monoclinic zirconium oxide in P2₁/c was studied in PBEsol, where its density equals 5.856 g/cm³, its mean distance to the nearest neighbour equals 2.084 Å, its lattice constant a equals 5.131 Å, its lattice constant b equals 5.215 Å, its lattice constant c equals 5.297 Å and its β of the conventional cell equals 99.59 °. In experiments on it, the density is 5.82 g/cm³ (baddeleyite, measured specific gravity, natural mineral) and a = 5.147, b = 5.205, c = 5.319 Å (powder XRD, on the paper's own axes). InGaAsP in I212121 was studied in PBEsol, where its density equals 5.038 g/cm³, its mean distance to the nearest neighbour equals 2.444 Å, its lattice constant a equals 5.748 Å, its lattice constant b equals 5.752 Å, its lattice constant c equals 11.58 Å and its mean distance from As to its 4 nearest neighbours equals 2.539 Å.